Calculated properties

Formula; Symmetry; System; Functional; Remark; Result; lab value
TiTaC2; R-3m; -; GGA-PBE; -; atomic volume 11 Å3/atom; -
ordered In0.4Ga0.6N; C2; -; GGA-PBEsol; -; hole effective mass (harmonic mean over directions) 0.200 m₀; -
TiMoN2; Pmm2; -; GGA-PBEsol; -; lowest zone-center optical phonon frequency (negative if imaginary) 258.7 cm^-1; -
NiAs-type MnSb; P63/mmc; -; PET-OMat-S (machine-learned potential); -; atomic volume 20 Å3/atom; volume = 21.57 Å³/atom (diffraction)
ordered SnS1.75Se0.25; Cm; +3% biaxial strain in the (100) plane; SevenNet-l3i5+D3(BJ) (machine-learned potential); -; atomic volume 24 Å3/atom; -
R8 Ge; -; -; GGA-PBE; -; average DOS within approximately ±0.2 eV of the Fermi level 0.117 states/eV per atom; -
TaWAl10; P312; +1.2% uniaxial strain along [11-20]; EAM (force field); -; atomic volume 17 Å3/atom; -
Ni2CuAl2; I4/mmm; -; GGA-PBE; doubtful: it includes the strain energy of another functional's geometry; heat of formation -0.4 eV per atom; -
pyrite-type CdS2; Pa-3; +2% uniaxial strain along [111]; GGA-PBEsol; without LO-TO splitting; highest phonon wavenumber at q = 0 (without LO–TO splitting) 487 cm^-1; -
HfSnGe2O8; I-4; -1.6% uniaxial strain along [001]; GGA-PBEsol; -; "energy difference ΔE with respect to the unstrained lattice 2.104 meV atom⁻¹; uniaxial stress (+ tensile, − compressive) -3.858 GPa"; -
W; Im-3m; -; GGA-PBEsol; -; atomic volume 16 Å3/atom; volume = 15.85 Å³/atom (diffraction)
zinc-blende InP; F-43m; -; PET-OMAD-S (machine-learned potential); -; B0 63 GPa; bulk modulus = 71 GPa (from measured elastic constants)
FeTeS; P21/c; -1% uniaxial strain along [010]; GGA-PBEsol; doubtful; average DOS within approximately ±0.4 eV of the Fermi level 0.517 states/eV per atom; -
Pb3CdSSe3; R3m; +2% biaxial strain in the (0001) plane; GGA-PBEsol; -; "hole effective mass (harmonic mean over directions) 0.190 m₀; energy difference ΔE with respect to the unstrained lattice 4.917 meV atom⁻¹; average in-plane normal stress (+ tensile, − compressive) 1.527 GPa"; -
B2 SnSb; -; -; GGA-PBEsol; -; atomic volume 26 Å3/atom; SnSb (Fm-3m): volume = 28.79 Å³/atom (diffraction)
CdMnTe2; Cmmm; -1% biaxial strain in the (100) plane; PBE+rVV10L+U; -; calculated band gap Eg 0.0 eV; unstrained CdMnTe2 (alloy, F-43m): band gap = 2.2 eV (293 K, optical absorption edge)
Zr3GeO8; Amm2; -; MACE-MPA-0+D3(BJ) (machine-learned potential); -; lowest zone-center optical phonon frequency (negative if imaginary) -36.95 cm^-1; -
stephanite (Ag5SbS4); -; +1% biaxial strain in the (010) plane; GGA-PBEsol; -; calculated band gap Eg 0.6 eV; unstrained Ag5SbS4 (stephanite, Cmc21): band gap = 1.62 eV (powder, diffuse reflectance spectroscopy)
Pt8In2As; P4/mmm; -; PW91; -; average DOS within approximately ±0.4 eV of the Fermi level 0.406 states/eV per atom; -
ordered FeSn0.5Si0.5; P-6m2; at 6 GPa; r²SCAN; -; "average DOS within approximately ±0.4 eV of the Fermi level 0.590 states/eV per atom; spin polarization near the Fermi level -20.39 %; max. atomic spin moment ms 1.944 Bohr magnetons"; -
PtCuAl3; P3m1; -; PET-OMAD-S (machine-learned potential); -; "elastic stiffness coefficient c44 59.05 GPa; Poisson's ratio (Voigt–Reuss–Hill average) 0.278; longitudinal sound speed in the polycrystalline material 5.249 km/s; isotropic aggregate VS 2.909 km/s; θD from elastic constants 388.6 K"; -
NiFe; P4/nmm; -; GGA-PBE; -; "average DOS within approximately ±0.2 eV of the Fermi level 0.891 states/eV per atom; ⟨vF⟩ 3.074 10⁵ m/s; spin polarization near the Fermi level -54.43 %; max. atomic spin moment ms 2.631 Bohr magnetons"; Fe0.5Ni0.5 (alloy, Fm-3m): ordered moment = 2.54 μB (single crystal, for Fe, 300 K, disordered, neutron scattering)
ordered Sc0.5In0.5N; C2/m; -; GGA-PBE; -; heat of formation -0.8 eV per atom; -
GaAlAsSb; Pmm2; -; GGA-PBE; -; lowest zone-center optical phonon frequency (negative if imaginary) 65.34 cm^-1; -